Calculated properties

Within EAM (force field), PdCoNi2 (space group P4/mmm, tetragonal) is found to have a lowest optical phonon at the zone centre (negative if imaginary) of 110.3 cm⁻¹.

ZnAl2O4 spinel (space group Fd-3m) was studied in DFT-PBEsol, where its volume equals 9.5 Å³ per atom. Experimentally, it has a volume of 9.46 Å³/atom (diffraction).

Within DFT-r2SCAN, AlGaAs2 (space group Cm, monoclinic) ((001)-plane biaxial strain: +1%) is found to have a hole mass (harmonic mean over directions) of 0.232 m_e, an energy relative to the unstrained cell of 1.930 meV/atom and a mean in-plane stress, positive in tension of 1.381 GPa.

HfSi3C4 (space group P3m1, trigonal) was studied in DFT-PBE, where its volume equals 11.9 Å³ per atom.

MnP-type NiSi (space group Pnma) (-1.6% biaxial strain in the (001) plane) was studied in DFT-PBEsol, where its density of states within about 0.2 eV of the Fermi level equals 0.280 states/eV per atom, its energy relative to the unstrained cell equals 6.089 meV/atom and its mean in-plane stress, positive in tension equals -5.011 GPa.

Ru2SrBaO6 (space group Amm2, orthorhombic) was studied in SevenNet-0 (machine-learned potential), where its shear modulus (Hill average) equals 54.75 GPa, its Young's modulus (Hill average) equals 144.8 GPa, its Poisson's ratio (Hill average) equals 0.322, its longitudinal speed of sound in a polycrystal equals 5.620 km/s, its transverse speed of sound in a polycrystal equals 2.879 km/s and its elastic Debye temperature equals 406.8 K.

Within rigid-ion Morse (force field), AlScO3 (space group Cm, monoclinic) (remark: without LO-TO splitting) is found to have a highest zone-center phonon frequency of 943 cm⁻¹.

α-SnSe (space group Pnma) (-1.2% biaxial strain in the (100) plane) was studied in GLLB-SC (remark: doubtful), where its mean electron effective mass equals 0.21 electron masses.

Within PET-OMat-S (machine-learned potential), hexagonal TiB2 is found to have a bulk modulus of 248 GPa. In experiments on TiB2 (P6/mmm), the bulk modulus is 251 GPa (298 K, adiabatic).

Within DFT-PBE, an atomically thin sheet of GeS2 (uniaxial ΔL/L0 = +3% along the in-plane direction orthogonal to a shortest lattice vector) is found to have a theoretical band gap of 1.19 eV.

V2YO6 (space group C2, monoclinic) was studied in PBE+U, where its volume equals 11.7 Å³ per atom.

Ga3In5N8 (space group P-4, tetragonal) ((001)-plane biaxial strain: +0.5%) was studied in PET-OMAD-S (machine-learned potential), where its volume equals 13.9 Å³ per atom.

ZrHf4N5 (space group I4/mmm, tetragonal) (+2% biaxial strain in (001), no Poisson relaxation) was studied in DFT-PBEsol, where its density of states within about 0.2 eV of the Fermi level equals 0.322 states/eV per atom, its energy relative to the unstrained cell equals 18.75 meV/atom and its mean in-plane stress, positive in tension equals 12.85 GPa.

Within PET-OMAD-S (machine-learned potential), TaBaTe3 (space group P63/mmc, hexagonal) (at 3 GPa) is found to have a volume of 28.9 Å³ per atom.

hexagonal close-packed Ni ((0001)-plane biaxial strain: +1.5%) was studied in revPBE (remark: without LO-TO splitting), where its highest zone-center phonon frequency equals 289 cm⁻¹.

B2 ZnAu ((001)-plane biaxial strain: +2%) was studied in DFT-r2SCAN (remark: doubtful), where its energy relative to the unstrained cell equals -1.276 meV/atom.

Within rev-vdW-DF2, InBPSb (space group R3m, rhombohedral) is found to have a density of 5.759 g/cm³, a mean distance to the nearest neighbour of 2.248 Å, a lattice constant a of 3.213 Å, a lattice constant c of 26.93 Å and a mean distance from the In site to its first shell of neighbours of 2.725 Å.

Co3In2O2 (space group R-3m) was studied in DFT-PBEsol, where its density of states within about 0.2 eV of the Fermi level equals 0.820 states/eV per atom, its spin polarisation near the Fermi level equals -41.58 % and its largest spin moment on one atom equals 0.180 μB.

MoW3Se5Te3 (space group Pm, monoclinic) (+3.6% shear, axes [010] and [001]) was studied in PBE+D3(BJ), where its theoretical smallest direct gap equals 0.782 eV.

Within DFT (LDA), MoC2 (space group P6222, hexagonal) is found to have a density of states within about 0.2 eV of the Fermi level of 0.351 states/eV per atom.

Within PBE+D4, GaS (space group R-3m) is found to have a volume of 21.2 Å³ per atom. Experiment gives GaS (P63/mmc) a volume of 21.57 Å³/atom (diffraction).

Mn2Sr3O5 (space group Immm, orthorhombic) was studied in PBE+U, where its net magnetic moment equals 0.90 μB per atom.

Within r2SCAN+rVV10, TaNBr (space group P3m1) (at 4.5 GPa) is found to have a density of states within about 0.4 eV of the Fermi level of 0.378 states/eV per atom.

Within DFT-PBEsol, ScAgKCsCl6 (space group P4/nmm, tetragonal) is found to have a density of 3.317 g/cm³, a mean distance to the nearest neighbour of 2.708 Å, a lattice constant a of 7.250 Å, a lattice constant c of 10.24 Å and a mean distance from the Sc site to its 6 nearest neighbours of 2.470 Å.